Simulation summary

IrHg2 [P4/mmm, No. 123] was studied in DFT-LDA, where its volume equals 20.5 Å^3/atom.
Within PBE0@PBE, InAl2BN4 [P-42m] (+2% uniaxial strain along [001]) is found to have a computed band gap Eg of 3.98 eV.
w-BN (-0.8% biaxial strain parallel to (11-20)) was studied in GFN1-xTB (tight binding), where its orientationally averaged effective hole mass (harmonic average) equals 0.982 m_0, its E(ε) − E(0) equals 2.436 meV/atom and its mean biaxial stress (tension positive) equals -8.369 GPa.
SrMg2Sb2 [P-3m1, No. 164] was studied in r2SCAN meta-GGA, where its orientationally averaged effective hole mass (harmonic average) equals 0.260 m_0.
Zr2CN [P-6m2, No. 187] was studied in DFT (PBEsol), where its room-temperature resistivity equals 24.4 μΩ cm.
Within r2SCAN meta-GGA, TiMoC [P3m1] is found to have a lowest zone-center optical phonon frequency (negative if imaginary) of 175.0 cm⁻¹.
Within DFT (PBEsol), breithauptite (NiSb) (at 20 GPa) is found to have a room-temperature resistivity of 5.7 μΩ cm.
HfZr3C4 [P4/mmm, No. 123] was studied in DFT (PBE), where its mean density of states in a window of roughly ±0.2 eV centred on EF equals 0.144 states/eV per atom.
WNbAlC [P-6m2] was studied in DFT (PBEsol), where its ρ_calc equals 9.594 g/cm³, its avg. NN distance rNN equals 2.298 Å, its lattice constant a equals 3.043 Å, its unit-cell edge length c equals 13.63 Å and its mean bond length between the W site and its 3 nearest neighbours equals 2.108 Å.
Hf2CN [P4/mmm, No. 123] was studied in DFT (PBEsol), where its bulk elastic modulus equals 275 GPa.
B2 PdCu (uniaxial [110] strain of -1%) was studied in r2SCAN meta-GGA, where its lowest zone-center optical phonon frequency (negative if imaginary) equals 209.7 cm⁻¹.
antiperovskite Sc3InN [Pm-3m, No. 221] was studied in DFT (PBEsol), where its electron-phonon coupling parameter equals 0.155 and its average distance an electron travels between collisions at 300 K equals 10.91 nm.
LiC [Immm, No. 71] (-0.8% biaxial strain parallel to (001)) was studied in PBE0, where its computed direct band gap equals 5.241 eV.
Within DFT (PBEsol), TiTaAl2 [I4/mmm, No. 139] is found to have a ΔHf of -0.33 eV/atom.
Experiment gives unstrained YC2 (I4/mmm) a volume of 13.95 Å³/atom (diffraction). tetragonal YC2 [I4/mmm, No. 139] (uniaxial [001] strain of -2%) was studied in r2SCAN meta-GGA, where its volume equals 13.7 Å^3/atom.
hcp Sc [P63/mmc, No. 194] (at 4 GPa) was studied in DFT-LDA, where its mean density of states in a window of roughly ±0.2 eV centred on EF equals 1.750 states/eV per atom and its average vF equals 2.750 10⁵ m/s.